With PET-OMat-S (machine-learned potential), we obtain for tetragonal Cr2WNbN2 [P4mm] a lowest zone-center optical phonon frequency (negative if imaginary) of 113.7 cm-1.
With DFT (PBE), we obtain for pyrite-type PdSe2 a density of states N(E) averaged over approximately EF ± 0.4 eV of 0.565 states/eV per atom.
Calculations on trigonal CrCl3 [P3212] with r2SCAN+rVV10 yield a largest atomic spin magnetic moment of 2.700 μ_B. As measured, CrCl3 (P3212) has an ordered moment of 2.82 μB (for Cr, 4.2 K).
With DFT (PBEsol), we obtain for rhombohedral WZnF6 [R-3] a volume of 13.1 Å3/atom.
With DFT (PBEsol), we obtain for rhombohedral NbTaLi2O6 [R-3] (uniaxial strain ε = +0.5% along [11-20]) an E(ε) − E(0) of 0.133 meV/atom and a tension-positive uniaxial stress of 1.101 GPa.
With DFT (PBE), we obtain for a freestanding sheet of TiZrPtS6 a conduction-band effective mass of 1.37 mₑ.
Calculations on rutile TiO2 ((001) biaxial strain, ε = +0.5%) with r2SCAN+D3(BJ) yield a volume of 10.4 Å3/atom. When unstrained TiO2 (P42/mnm) is measured, the volume is 10.40 Å³/atom (diffraction).
With r2SCAN meta-GGA, we obtain for trigonal AgNa2I3 [P-3m1] ((0001) biaxial strain, ε = +1.6%) an E(ε) − E(0) of 1.772 meV/atom and a mean in-plane stress (negative in compression) of 0.553 GPa.